DFT results

Ba3Tb2O5Cl2 (I4/mmm), +2.4% biaxial strain in the (110) plane / HSEsol / max. atomic spin moment m_s 5.861 μB
Ag3 Co1 Sc4 (P4/mmm), uniaxial strain ∥ [001]: +3.6% / DFT (PBEsol) / V/N 18.2 Å^3/atom
ZnTe (zinc telluride) (P63/mmc), input structure: Cmcm, No. 63 / DFT (r2SCAN) (remark: doubtful: it relaxed to a cell whose proportions differ from the given one's by over 8%) / V/N 30.3 Å^3/atom [experiment: ZnTe (F-43m): volume = 28.22 Å³/atom (diffraction)]
Ag1 F6 Pt1 (R-3), uniaxial strain ∥ [1-100]: +3% / DFT (PBEsol) / V/N 13.9 Å^3/atom